First-principles data

## orthorhombic B5P3As2 (space group Imm2, no. 44)
GFN1-xTB (tight binding) results
calculated lowest direct band-gap energy E_dir: 2.050 eV

## tetragonal AlInN2 (space group I-42d, no. 122)
PBE0@PBE results
calculated lowest direct band-gap energy E_dir: 2.972 eV
experiment: Al0.5In0.5N (alloy, wurtzite, P63mc): optical gap = 2.56 eV (film, sputtered on sapphire, degenerate n-type 10^20-10^21 cm-3, Burstein-Moss shifted)

## cubic LaAlO3 (space group Pm-3m, no. 221), [110] axis strained by +3%, remaining dimensions unchanged
PBE0@PBE results
calculated lowest direct band-gap energy E_dir: 5.752 eV
experiment: unstrained LaAlO3 (perovskite, R-3c): band gap = 5.6 eV

## GeSi2N4 (space group Pm), -2.4% biaxial strain in the (100) plane
HSE06@PBE results
calculated lowest direct band-gap energy E_dir: 5.600 eV

## monoclinic Sn2TiSi3O12 (space group P2, no. 3), -1% isotropic strain within the (100) plane
r2SCAN meta-GGA results
calculated lowest direct band-gap energy E_dir: 4.074 eV

## hexagonal Lu2O3, under uniaxial strain of +1.6% in the [0001] direction
DFT (PBE) results
calculated lowest direct band-gap energy E_dir: 4.016 eV
experiment: unstrained Lu2O3 (Ia-3): band gap = 5.5 eV (optical edge)

## wurtzite BN, +1.5% isotropic strain within the (0001) plane
PBE0@PBE results
calculated lowest direct band-gap energy E_dir: 10.44 eV
experiment: BN (hexagonal (layered), P63/mmc): smallest direct gap = 6.42 eV (film, 300 K, photocurrent excitation spectroscopy)

## trigonal W4S3Se5 (space group P3m1, no. 156)
r2SCAN+rVV10 results
calculated lowest direct band-gap energy E_dir: 1.186 eV

## orthorhombic Ti2PbBaO6 (space group Pmm2, no. 25), (010)-plane biaxial strain: +1.6%, cell clamped out of plane
DFT (PBEsol) results
calculated lowest direct band-gap energy E_dir: 2.149 eV

## hexagonal PbO (space group P6_3mc, no. 186)
rev-vdW-DF2 results
calculated lowest direct band-gap energy E_dir: 2.042 eV
experiment: PbO (P4/nmm): smallest direct gap = 2.84 eV (300 K, optical absorption)

## Bi4TeSe5, two-dimensional crystal
WC results
calculated lowest direct band-gap energy E_dir: 1.172 eV

## GeSb2Te4, two-dimensional crystal, +2% in-plane biaxial strain
HSE06 hybrid DFT results
calculated lowest direct band-gap energy E_dir: 0.615 eV